First-principles data

1. TaNbWS$_6$ (Cm): rev-vdW-DF2 enthalpy of formation -1.04 eV/atom
2. RhCo2Ni (Pmm2), +0.75% biaxial strain in the (001) plane: DFT-r2SCAN electronic DOS in a window of about ±0.2 eV centered on the Fermi energy 0.655 states/eV per atom, mean Fermi velocity ⟨v$_F$⟩ 3.757 10⁵ m/s, spin polarization around the Fermi energy -50.57 %, largest single-site spin moment (m$_{max}$) 2.011 μB
3. HfZr$_2$NiSi$_4$ (Pm): DFT-r2SCAN electronic DOS in a window of about ±0.2 eV centered on the Fermi energy 0.511 states/eV per atom
4. Sc$_4$RhCo$_2$Hg (R$\bar{3}$m): DFT-PBEsol electronic DOS in a window of about ±0.2 eV centered on the Fermi energy 0.639 states/eV per atom, spin polarization around the Fermi energy -4.41 %, largest single-site spin moment (m$_{max}$) 0.419 μB
5. Cs$_2$HgSe$_2$ (C2/m): MN12-SX calculated min. direct gap 2.083 eV; vs lab value: Cs2HgSe2 (Pbam): optical gap 3.0 eV (at an unstated temperature, by diffuse reflectance, on a powder)
6. TiGeO$_4$ (I$\bar{4}$): DFT-HSE06 calculated min. direct gap 6.339 eV, G$_H$ 13.82 GPa, Young's modulus (Voigt–Reuss–Hill average) 30.86 GPa, elastic stiffness c11 42.63 GPa, elastic stiffness c12 -16.83 GPa, elastic stiffness c13 7.97 GPa
7. NbV$_4$Rh$_5$ (P4/mmm), uniaxial [100] strain of -1.2%: DFT-r2SCAN c-axis lattice parameter 18.44 Å, D$_{calc}$ 9.760 g/cm3, average nearest-neighbor distance ⟨d$_{NN}$⟩ 2.636 Å, shortest Nb–neighbor distance in the first coordination shell 2.717 Å, first-shell Nb bond distance (max.) 2.821 Å, average strain perpendicular to the loading direction 0.318 %
8. trimanganese silicide (Fm$\bar{3}$m): rSCAN electronic DOS in a window of about ±0.2 eV centered on the Fermi energy 0.478 states/eV per atom, mean Fermi velocity ⟨v$_F$⟩ 2.797 10⁵ m/s, spin polarization around the Fermi energy -72.31 %, largest single-site spin moment (m$_{max}$) 1.723 μB; vs lab value: ordered moment 1.72 μB (D0_3, for Mn, 4.2 K, C site)
9. V$_2$Al$_5$Fe (Cmmm), pressure: 5 GPa: DFT-PBEsol first-shell Al bond distance (max.) 2.727 Å, volume strain ε$_V$ -3.545 %
10. La$_3$Y$_3$P$_2$As$_4$ (C2), uniaxial [010] strain of -1.5%: DFT-r2SCAN volume per atom 26.4 A^3/atom
11. ZnGaNO (Pca2$_1$), uniaxial [100] strain of -3%: DFT-HSE06 calculated min. direct gap 2.622 eV
12. HfZrMoSe6 (R3): r2SCAN+D3(BJ) (remark: doubtful) real refractive index (589 nm) 3.136, extinction coefficient k at 589 nm 2.073